| formula | symmetry | case | method | average volume per atom [Å^3/atom] | experimental value |
|---|---|---|---|---|---|
| Mn₅C₂ | C2/c | spin polarisation off | r2SCAN+rVV10 | 8.7 | Mn5C2 (C2/c): volume = 9.66 Å³/atom (298 K, diffraction) |
| Ge₂Te₃ | C2/m | - | r2SCAN | 38.2 | - |
| Cu6Mn9O20 | P-1 | - | r2SCAN+U | 10.4 | - |
| gamma-sodium hexafluorozirconate | - | - | PBE0 | 13.6 | volume = 13.34 Å³/atom (diffraction) |
| SnP2S6 | R3 | - | vdW-DF-cx | 22.2 | - |
| RhZrGe | Pnma | - | r2SCAN | 16.7 | - |
| CdAg₂GeSe₄ | I-4 | - | r2SCAN | 26.5 | - |
| SnAuLu | F-43m | - | r2SCAN | 24.1 | volume = 23.58 Å³/atom (diffraction) |